Cs2CdGeCl6 (Fm-3m) was studied in hybrid DFT (HSE06), where its a equals 10.61 Å, its theoretical density equals 3.693 g/cm³ and its mean nearest-neighbour distance equals 2.870 Å.
RhF3 (rhodium(III) fluoride) (R-3c, rhombohedral) was studied in DFT (r2SCAN), where its a equals 4.883 Å, its unit-cell parameter c equals 13.60 Å, its theoretical density equals 5.671 g/cm³, its mean nearest-neighbour distance equals 1.982 Å and its average distance from Rh to its 6 nearest neighbors equals 1.982 Å. Experiment gives it a = 4.873, c = 13.55 Å (RhF3 type).
Te2Se (R3m, rhombohedral) was studied in r2SCAN+D3(BJ), where its a equals 4.063 Å, its unit-cell parameter c equals 19.40 Å, its theoretical density equals 6.001 g/cm³, its mean nearest-neighbour distance equals 2.895 Å, its minimum first-shell distance around Te equals 2.841 Å and its longest Te–X distance (X = first-shell neighbor) equals 3.002 Å.
Within DFT (r2SCAN), Ga2AlP2As (Imm2, orthorhombic) ((010) plane strained biaxially by +2%) is found to have an a of 3.986 Å, a b-axis lattice constant of 11.61 Å, a unit-cell parameter c of 5.636 Å, a theoretical density of 3.861 g/cm³, a mean nearest-neighbour distance of 2.391 Å and a minimum first-shell distance around As of 2.463 Å.
Ti2Pt2NiCuAl2 (P-4m2, tetragonal) (under 2.5 GPa pressure) was studied in DFT (PBEsol), where its a equals 4.272 Å, its unit-cell parameter c equals 6.028 Å, its theoretical density equals 9.993 g/cm³, its mean nearest-neighbour distance equals 2.606 Å, its minimum first-shell distance around Ti equals 2.597 Å and its longest Ti–X distance (X = first-shell neighbor) equals 2.632 Å.
Within DFT (r2SCAN), ScBC (P63/mmc, hexagonal) is found to have an a of 2.909 Å, a unit-cell parameter c of 7.315 Å, a theoretical density of 4.198 g/cm³ and a mean nearest-neighbour distance of 1.947 Å.
Sn3GeSe4 (Pm, monoclinic) was studied in r2SCAN+rVV10, where its a equals 4.574 Å, its b-axis lattice constant equals 4.043 Å, its unit-cell parameter c equals 11.42 Å, its theoretical density equals 5.857 g/cm³, its mean nearest-neighbour distance equals 2.679 Å and its β angle of the conventional unit cell equals 90.19 °.
SnGe3C2 (P3m1, trigonal) ((0001) plane strained biaxially by -0.8%) was studied in DFT (r2SCAN), where its a equals 3.581 Å, its unit-cell parameter c equals 9.058 Å, its theoretical density equals 5.955 g/cm³, its mean nearest-neighbour distance equals 2.045 Å, its minimum first-shell distance around Sn equals 2.203 Å and its longest Sn–X distance (X = first-shell neighbor) equals 2.203 Å.
NiAs-type niobium(II) sulfide was studied in DFT (PBEsol), where its a equals 3.254 Å, its unit-cell parameter c equals 6.599 Å, its theoretical density equals 6.859 g/cm³ and its mean nearest-neighbour distance equals 2.500 Å. In experiments on it, a = 3.32, c = 6.46 Å (NiAs type, with excess S, X-ray powder diffraction).
Within DFT (r2SCAN), TiAl3-type TaPd3 is found to have an a of 3.895 Å, a unit-cell parameter c of 8.004 Å, a theoretical density of 13.68 g/cm³, a mean nearest-neighbour distance of 2.754 Å, a minimum first-shell distance around Ta of 2.754 Å and a longest Ta–X distance (X = first-shell neighbor) of 2.792 Å. In the lab, it shows a = 3.89 Å (TiAl3 type (DO22)).
chalcopyrite CGSe was studied in DFT (r2SCAN), where its a equals 5.610 Å, its unit-cell parameter c equals 11.10 Å, its theoretical density equals 5.536 g/cm³, its mean nearest-neighbour distance equals 2.415 Å and its average distance from Cu to its 4 nearest neighbors equals 2.409 Å. Experiment gives it a = 5.618 Å and a density of 5.57 g/cm³ (chalcopyrite, 298 K).
YCuSnS3 (P21/m, monoclinic) was studied in DFT (PBEsol), where its a equals 3.883 Å, its b-axis lattice constant equals 10.09 Å, its unit-cell parameter c equals 6.620 Å, its theoretical density equals 4.912 g/cm³, its mean nearest-neighbour distance equals 2.447 Å and its β angle of the conventional unit cell equals 106.6 °.